Computed values

| Crystal | Space group | Theory | Result | expt. |
|---|---|---|---|---|
| tetragonal Ti5Ru3 intermetallic | P4/mmm, #123 | r²SCAN | shear modulus 93 GPa; Young's modulus 238 GPa | - |
| monoclinic C3Sc6Se2 | C2/m, #12 | LDA | formation energy -1.09 eV/atom | - |
| trigonal ordered Mg0.5Zn0.5O | P3m1, #156 | HSE06 | computed least direct gap 3.54 eV | Mg0.5Zn0.5O (alloy, P63mc): band gap = 4.5 eV (film) |
| orthorhombic BiIO2Sr | Cmcm, #63 | HSE06 with spin-orbit coupling | inversion energy by HSE06 (negative if inverted) 4.21 eV; band gap by HSE06 with spin-orbit coupling 3.62 eV; topological band gap by HSE06 0.00 eV | - |
| hexagonal Ra3Ga intermetallic | P63/m, #176 | r2SCAN, with independent particles | film's extinction coefficient k at 365 nm 2.38; film's refractive index n at 365 nm 1.15 | - |
| monoclinic CdCu2S3SiTe | Cm, #8 | r²SCAN | formation energy -0.50 eV/atom | - |
| cubic MnFeCo2 intermetallic | Fm-3m, #225 | r2SCAN, with independent particles | film's extinction coefficient k at 193 nm 1.88; film's refractive index n at 193 nm 0.91; thickness for an optical density of 3 at 193 nm 60 nm | - |
| orthorhombic C4N6 | Cmce, #64 | DD-RSH-CAM | computed band gap 5.62 eV | - |